Calculated properties

1. ZnO (F-43m), -2.4% uniaxial strain along [110]: DD-RSH-CAM calculated smallest direct gap 3.727 eV [lab value: unstrained ZnO (zinc blende, F-43m): band gap = 3.27 eV]
2. K₂AuAs (Cmcm, no. 63): DFT-HSE06 calculated smallest direct gap 1.586 eV
3. In₂Ga₂Al₃P₇ (R3m, no. 160): r2SCAN+rVV10 calculated smallest direct gap 1.473 eV
4. delafossite AgAlO2 (R-3m): GW (G0W0@HSE06) calculated smallest direct gap 4.105 eV
5. Zr3N4 (R-3m): DD-RSH-CAM calculated smallest direct gap 2.125 eV [lab value: Zr3N4 (cubic (c-Zr3N4), I-43d): band gap = 1.6 eV]
6. Li₇TaO₆ (R3, no. 146), +2.4% uniaxial strain along [0001], other dimensions held: QSGW calculated smallest direct gap 8.342 eV
7. RbAgBr₂ (R-3m, no. 166): r2SCAN+SOC calculated smallest direct gap 2.796 eV
8. KVOBr₃Cl (P1, no. 1): DD-PBE0+SOC calculated smallest direct gap 2.458 eV
9. CaLi₄P₂ (R-3m, no. 166): DFT-r2SCAN calculated smallest direct gap 2.481 eV
10. GaSb (P4₂/mnm, no. 136): evGW0@r2SCAN calculated smallest direct gap 0.979 eV [lab value: GaSb (ZnS type, F-43m): band gap = 0.7 eV (298 K)]
11. monoclinic Cu₂SiS₃ (Cc, no. 9), +1.2% uniaxial strain along [001]: DFT-HSE06 calculated smallest direct gap 2.419 eV, elastic strain energy 0.823 meV/atom, uniaxial stress (+ tensile, − compressive) 1.245 GPa [lab value: unstrained Cu2SiS3 (Cc): band gap = 2.56 eV (powder)]
12. Ba₃BeN₂Se (P4/mmm, no. 123): DFT-HSE06 calculated smallest direct gap 0.828 eV
13. Cs₂InGaH₄ (Amm2, no. 38): DFT-HSE06 calculated smallest direct gap 1.567 eV
14. Mg₃BeN₂O (P4/mmm, no. 123): B3LYP calculated smallest direct gap 3.128 eV
15. SrMg₂Bi₂ (I4/mmm, no. 139), +2% biaxial strain in the (001) plane: MN12-SX calculated smallest direct gap 0.714 eV
16. MgZn3Se3Te (P3m1), +0.5% biaxial strain in the (11-20) plane: MS1 calculated smallest direct gap 0.858 eV